Calculated properties

Cd1 Se2 Sn1 in P4mm | rev-vdW-DF2 | atomic volume: 27.1 A^3/atom
C2 Si1 Ta2 Zr1 in P3̄m1 | DFT (PBEsol) | atomic volume: 13.5 A^3/atom
Al5 As2 N1 P2 in R3m | DFT (PBE) | atomic volume: 19.7 A^3/atom
Al2 As1 In2 P3 in R3m | GFN1-xTB (tight binding) | atomic volume: 23.7 A^3/atom
naquite (iron monosilicide) | DFT (PBE) | atomic volume: 11.0 A^3/atom
MnCoSb2As2 in Pm, at 4 GPa | DFT (PBE) | atomic volume: 17.6 A^3/atom
Li2 Na2 S1 Se3 in P3m1 | DFT (PBE) | atomic volume: 22.2 A^3/atom
Al1 Ga2 Sb3 in Imm2, -1% [100] uniaxial strain | DFT (PBEsol) | atomic volume: 28.7 A^3/atom
Ge7Si in P3m1, +2% biaxial strain in the (0001) plane | GFN1-xTB (tight binding) | atomic volume: 24.7 A^3/atom
rocksalt zirconium nitride, +2.4% equibiaxial strain in (001) | rSCAN | atomic volume: 12.4 A^3/atom [expt.: unstrained ZrN (Fm-3m): volume 11.99 Å³/atom (diffraction)]
Cu1 Si4 in Ccce | r2SCAN meta-GGA | atomic volume: 14.5 A^3/atom
10H-silicon carbide in P3m1, -1% [11̄00] uniaxial strain | PET-OMAD-S (machine-learned potential) | atomic volume: 10.3 A^3/atom [expt.: unstrained SiC (P3m1): volume 10.34 Å³/atom (diffraction)]
Fe3Co2 in Fmmm, -2% biaxial strain in the (100) plane | MACE-MPA-0 (machine-learned potential) | atomic volume: 11.5 A^3/atom
C3 Si2 in R3m, external pressure of 3 GPa | PET-MAD-S 1.6 (machine-learned potential) | atomic volume: 9.4 A^3/atom
Ag2 Nb3 S6 Te1 in Amm2, -1.5% equibiaxial strain in (001) | DFT (PBEsol) | atomic volume: 18.5 A^3/atom
cubic double perovskite Sr2MnWO6 in Fm-3m | DFT (PBEsol) (remark: doubtful) | atomic volume: 12.3 A^3/atom [expt.: Sr2MnWO6 (P21/c): volume 12.92 Å³/atom (diffraction)]